{"formula": "WS2", "sg": "P-6m2", "xc": "r2SCAN+rVV10", "volume [Å³ per atom]": 18.7, "lab value": "WS2 (R3m): volume = 17.74 Å³/atom (diffraction)"}
{"formula": "GeSe2", "sg": "Ibam", "case": "hole transport", "xc": "r2SCAN with spin–orbit coupling", "remark": "The undoped crystal's own electrons and holes change the coefficient by 10 μV/K or more up to 10¹⁸ per cm³ at 900 K, and the second set's often at heavier doping and lower temperature too. Those values hang on the gap, and on giving electrons and holes the same relaxation time. r2SCAN usually makes a gap too narrow. HSE06 gives these bands a gap of 1.71 eV", "Seebeck coefficient at 600 K (doping 1e+18 per cm³) [μV/K]": 708, "Seebeck coefficient at 600 K (doping 1e+19 per cm³) [μV/K]": 511, "Seebeck coefficient at 600 K (doping 1e+20 per cm³) [μV/K]": 319, "Seebeck coefficient at 600 K (doping 1e+21 per cm³) [μV/K]": 149}
{"formula": "Nb3Te4", "sg": "P63/m", "xc": "r2SCAN+rVV10", "highest mode slope [cm-1/GPa]": 1.6, "highest mode Gruneisen parameter": 0.42, "least Gruneisen parameter of modes from 50 cm-1": 0.42, "bulk modulus [GPa]": 64, "lab value": "bulk modulus = 70 GPa (synchrotron powder X-ray diffraction in a diamond anvil cell)"}
{"formula": "LaGeBO5 stillwellite", "sg": "P31", "xc": "DFT (r2SCAN)", "remark": "signs depend on the cell's orientation", "Pockels coefficient (r33) [pm/V]": 0.51, "Pockels coefficient (r11) [pm/V]": -0.48, "Pockels coefficient (r22) [pm/V]": -0.41, "Pockels coefficient (r51) [pm/V]": -0.34, "Pockels coefficient (r41) [pm/V]": -0.19, "Pockels coefficient (r13) [pm/V]": -0.10}
{"formula": "Li3AlMo2O6(AsO4)2", "sg": "P-1", "case": "at 300 K", "xc": "DFT (r2SCAN)", "lattice thermal conductivity (a) [W/(m K)]": 2.0, "lattice thermal conductivity (b) [W/(m K)]": 2.2, "lattice thermal conductivity (c) [W/(m K)]": 1.6}
{"formula": "inverse spinel NiIn2S4", "sg": "Imma", "case": "at 300 K", "xc": "DFT (r2SCAN)", "lattice thermal conductivity within one 100 nm grain (a) [W/(m K)]": 3.0, "lattice thermal conductivity within one 100 nm grain (b) [W/(m K)]": 3.4, "lattice thermal conductivity within one 100 nm grain (c) [W/(m K)]": 3.1}
{"formula": "Rb2AgNbSe4", "sg": "Fddd", "xc": "r2SCAN+rVV10", "rms displacement at 298 K (Rb, a) [Å]": 0.198, "rms displacement at 298 K (Rb, b) [Å]": 0.187, "rms displacement at 298 K (Rb, c) [Å]": 0.161, "rms displacement at 298 K (Ag, a) [Å]": 0.112, "rms displacement at 298 K (Ag, b) [Å]": 0.183, "rms displacement at 298 K (Ag, c) [Å]": 0.214}
{"formula": "LaAsP4", "sg": "P21/m", "case": "at 300 K", "xc": "DFT (r2SCAN)", "median free path (heat carriers) [nm]": 53, "median speed (heat carriers) [km/s]": 2.5, "median lifetime (heat carriers) [ps]": 17}
{"formula": "K2Mg(H2P2O7)2·2H2O", "sg": "P-1", "xc": "DFT (r2SCAN)", "nearest neighbours (H–O) [Å]": 0.98, "nearest neighbours (P–O) [Å]": 1.50, "nearest neighbours (Mg–O) [Å]": 2.05, "nearest neighbours (K–O) [Å]": 2.77}
{"formula": "MnSnO4", "sg": "Cmmm", "case": "at 600 K", "xc": "r2SCAN+U", "median speed (heat carriers along the best direction) [km/s]": 3.6, "median lifetime (heat carriers along the best direction) [ps]": 4.0}
{"formula": "GdBO3", "sg": "C2/c", "case": "at 300 K", "xc": "DFT (r2SCAN)", "median free path (heat carriers) [nm]": 93, "median speed (heat carriers) [km/s]": 3.5, "median lifetime (heat carriers) [ps]": 22}
{"formula": "PbAc3Ga5O14", "sg": "P321", "xc": "DFT (r2SCAN)", "rms displacement at 298 K (O, c) [Å]": 0.096, "rms displacement at 298 K (O, perpendicular to c) [Å]": 0.107}
{"formula": "Bi3Al5O12", "sg": "Ia-3d", "xc": "DFT (r2SCAN)", "mean longitudinal polar phonon [meV]": 57}
{"formula": "Dion–Jacobson RbSr2Nb3O10", "case": "n-type conduction", "xc": "r2SCAN with spin–orbit coupling", "highest power factor over relaxation time (300 K) [×10¹⁰ W/(m K² s)]": 3.9, "highest power factor over relaxation time (600 K) [×10¹⁰ W/(m K² s)]": 7.5, "highest power factor over relaxation time (900 K) [×10¹⁰ W/(m K² s)]": 12}
{"formula": "L21 Co2TiSi", "xc": "DFT (r2SCAN)", "remark": "without LO-TO splitting", "top optical phonon [cm⁻¹]": 328}
{"formula": "MgAl10O16", "sg": "R3m", "xc": "DFT (r2SCAN)", "remark": "without LO-TO splitting", "top optical phonon [cm⁻¹]": 894}
{"formula": "BaBiS2F", "sg": "P4/nmm", "xc": "r2SCAN+rVV10", "remark": "has imaginary modes", "most imaginary phonon frequency [cm-1]": -119, "highest phonon frequency [cm-1]": 374, "highest longitudinal phonon frequency at gamma [cm-1]": 374}
{"formula": "HgAsP", "sg": "R3m", "xc": "r2SCAN with spin–orbit coupling", "remark": "The undoped crystal's own electrons and holes change the coefficient by 10 μV/K or more up to 10¹⁸ per cm³ at 600 K and up to 10¹⁹ at 900 K, and the second set's often at heavier doping and lower temperature too. Those values, of which some even have their sign reversed, hang on the gap, and on giving electrons and holes the same relaxation time. r2SCAN usually makes a gap too narrow. HSE06 gives these bands a gap of 0.70 eV", "undoped conductivity over relaxation time (300 K) [×10¹⁸ per Ω m s]": 0.00027, "undoped conductivity over relaxation time (600 K) [×10¹⁸ per Ω m s]": 0.11, "undoped conductivity over relaxation time (900 K) [×10¹⁸ per Ω m s]": 1.1}
{"formula": "BaSeS2", "sg": "P-421m", "xc": "r2SCAN+rVV10", "isochoric specific heat at 298 K [J/(g K)]": 0.332}
{"formula": "Ba3Si4", "sg": "P42/mnm", "case": "n-type conduction", "xc": "r2SCAN with spin–orbit coupling", "remark": "The undoped crystal's own electrons and holes change the coefficient by 10 μV/K or more up to 10¹⁹ per cm³ at 300 K, up to 10²⁰ at 600 K and up to 10²⁰ at 900 K, and the second set's often at heavier doping and lower temperature too. Those values hang on the gap, and on giving electrons and holes the same relaxation time. r2SCAN usually makes a gap too narrow. HSE06 gives these bands a gap of 0.33 eV", "highest power factor over relaxation time (300 K) [×10¹⁰ W/(m K² s)]": 13, "highest power factor over relaxation time (600 K) [×10¹⁰ W/(m K² s)]": 27, "highest power factor over relaxation time (900 K) [×10¹⁰ W/(m K² s)]": 36}
{"formula": "CsAuS", "sg": "Cmcm", "case": "electrons", "xc": "r2SCAN with spin–orbit coupling", "highest power factor over relaxation time (with a coefficient of at least 100 microvolt per K, 300 K) [×10¹⁰ W/(m K² s)]": 4.2, "highest power factor over relaxation time (with a coefficient of at least 100 microvolt per K, 600 K) [×10¹⁰ W/(m K² s)]": 12}
{"formula": "ScAuSi", "sg": "P-6m2", "case": "n-type conduction", "xc": "r2SCAN with spin–orbit coupling", "remark": "The undoped crystal's own electrons and holes change the coefficient by 10 μV/K or more up to 10²¹ per cm³ at 300 K, up to 10²¹ at 600 K and up to 10²¹ at 900 K, and the second set's often at heavier doping and lower temperature too. Those values, of which some even have their sign reversed, hang on the overlap, and on giving electrons and holes the same relaxation time. r2SCAN can close a real gap. HSE06 gives these bands no gap", "Seebeck coefficient at 300 K (doping 1e+18 per cm³) [μV/K]": -4, "Seebeck coefficient at 300 K (doping 1e+19 per cm³) [μV/K]": -4, "Seebeck coefficient at 300 K (doping 1e+20 per cm³) [μV/K]": -7, "Seebeck coefficient at 300 K (doping 1e+21 per cm³) [μV/K]": -28}
{"formula": "HgGa4P4Se", "sg": "R3m", "xc": "DFT (r2SCAN)", "computed band gap [eV]": 1.20}
{"formula": "Ba2ZnSb2", "sg": "Ibam", "xc": "r2SCAN+rVV10", "rms displacement along one axis at 0 K (Ba) [Å]": 0.042, "rms displacement along one axis at 0 K (Zn) [Å]": 0.049, "rms displacement along one axis at 0 K (Sb) [Å]": 0.041}